Simulation summary

Compound; Symmetry; Case; expt.; Functional; Remark; Result
rhombohedral RuAlO3; R32, rhombohedral; -; -; r2SCAN; -; "ρ_calc 6.18 g/cc; energy above the convex hull of competing phases 103 meV atom⁻¹; cohesive energy per atom 5.77 eV/atom"
monoclinic NiB4; C2/m, monoclinic; -; -; the learned potential PET-OMATPES, at its own relaxed structure and not DFT's; -; "mean atomic volume of the MLFF-optimized structure 7.99 Å³/atom; E_f (MLIP energies, MLIP-relaxed geometries) 0.074 eV/atom; MLIP energy above competing phases (MLIP-relaxed structures) 173 meV atom⁻¹"
(110)-oriented tetragonal CoNdSi surface; I41md, tetragonal; -; -; r2SCAN; -; vacuum work function 3.6 eV
trigonal NiBaC; P-3m1, trigonal; -; -; r2SCAN; -; "maximum atomic magnetic moment μ_max 0.68 Bohr magnetons; magnetisation μ0M 0.00 T; unsigned degree of spin polarisation at EF 0.00 %; ferromagnetic stabilization energy relative to the lowest competing magnetic order -5 meV per magnetic atom"
monoclinic MoHfCl8; P2, monoclinic; -; -; r2SCAN+U+rVV10; -; E_form -1.6 eV/atom
monoclinic HfPd2O5; Pm, monoclinic; -; -; r2SCAN; -; magnetization M 0.0 μ_B/atom
hexagonal Cr3TiEuAs5; P63mc, hexagonal; -; -; r2SCAN; -; E_form -0.6 eV/atom
monoclinic InBiTe; P21/m, monoclinic; spin polarization neglected; -; r2SCAN+rVV10; -; computed lowest direct bandgap 0.79 eV
orthorhombic PtHfGe; Pnma, orthorhombic; -; -; r2SCAN; -; bulk modulus B 190 GPa
tetragonal Ti3InN3; P4/mmm, tetragonal; -; -; r2SCAN; -; E_form -1.5 eV/atom
CrTiF8; P-1; -; -; r2SCAN+U; -; E_form -3.1 eV/atom
hexagonal Al3C; P6322, hexagonal; -; -; r2SCAN; -; E_form 0.3 eV/atom
(331)-oriented cubic AuScGe surface; F-43m, cubic; -; -; r2SCAN; may be polar; surface energy γ 1.5 J/m²
tetragonal GaAuBaSe3; P4cc, tetragonal; -; -; r2SCAN; -; "ρ_calc 6.47 g/cc; energy above the convex hull of competing phases 12 meV atom⁻¹; cohesive energy per atom 3.81 eV/atom"
MnSi2B2O8; Pnma; double counting: following, bands: pbesol, kelvin: 600; -; PBEsol+DMFT at 600 K, paramagnetic; -; "Eg (DMFT, paramagnetic) 6.6 eV; largest long-lived local moment of the paramagnet along a single axis from dynamical mean-field theory 4.90 Bohr magnetons; max. local √⟨m_z²⟩ (DMFT) 4.91 Bohr magnetons"
monoclinic TaCoZn3N4; P21/c, monoclinic; -; -; r2SCAN; -; magnetization M 0.0 μ_B/atom
orthorhombic CoPr3O6; Cmc21, orthorhombic; -; -; r2SCAN+U; -; "ρ_calc 6.24 g/cc; energy above the convex hull of competing phases 13 meV atom⁻¹"
monoclinic CoLaSr2O5; P21/m, monoclinic; -; -; r2SCAN+U; -; "maximum atomic magnetic moment μ_max 2.88 Bohr magnetons; magnetisation μ0M 0.00 T"
tetragonal VZr2Si; P4/nmm, tetragonal; -; -; r2SCAN; -; magnetization M 0.0 μ_B/atom
monoclinic Ga2Ni3Sb4; P21/c, monoclinic; -; -; r2SCAN+rVV10; -; average volume per atom 19 Å³/atom
orthorhombic cobalt(II) bromide (CoBr2); Pna21, orthorhombic; -; CoBr2 (P-3m1): ordered moment = 2.86 μB (for Co, 4.2 K); HSE06; -; "maximum atomic magnetic moment μ_max 2.61 Bohr magnetons; magnetisation μ0M 0.00 T; ferromagnetic stabilization energy relative to the lowest competing magnetic order -24 meV per magnetic atom"
orthorhombic CaSrSi; Pnma, orthorhombic; -; volume = 30.63 Å³/atom (diffraction); r2SCAN; -; average volume per atom 34 Å³/atom
rhombohedral Mn2Na3P3; R-3m, rhombohedral; -; -; r2SCAN; -; "maximum atomic magnetic moment μ_max 3.56 Bohr magnetons; magnetisation μ0M 0.00 T; unsigned degree of spin polarisation at EF 0.00 %; ferromagnetic stabilization energy relative to the lowest competing magnetic order -43 meV per magnetic atom"
CaCu5-type Cu5Y; P6/mmm, hexagonal; -; volume = 14.81 Å³/atom (diffraction); r2SCAN; -; average volume per atom 15 Å³/atom
(100)-oriented tetragonal Ga2BeS4 surface; I-4, tetragonal; -; -; r2SCAN; -; valence band maximum below the vacuum level 6.5 eV
tetragonal AlCa2Li9NF13; I4/mmm, tetragonal; -; -; r2SCAN; -; E_form -3.3 eV/atom
orthorhombic ordered Cd0.5Zn0.5Sb2; F222, orthorhombic; spin polarization neglected; -; r2SCAN+rVV10; -; E_form 0.0 eV/atom
tetragonal ZnFe6; P4/nmm, tetragonal; -; -; r2SCAN; -; E_form 0.0 eV/atom
tetragonal Ni2Ba3O5; P4/nmm, tetragonal; -; -; r2SCAN+U; -; "ρ_calc 6.27 g/cc; energy above the convex hull of competing phases 11 meV atom⁻¹"
triclinic Mg4MnV3P4O17HF3; P1, triclinic; -; -; r2SCAN+U; -; "shear modulus 39 GPa; elastic modulus 101 GPa"
AgSnF5·H2O; Pc; (001) surface; -; r2SCAN; may be polar; surface energy γ 0.3 J/m²
hexagonal Ni3Cr3V; P-6m2, hexagonal; -; -; r2SCAN; -; computed band gap 0.0 eV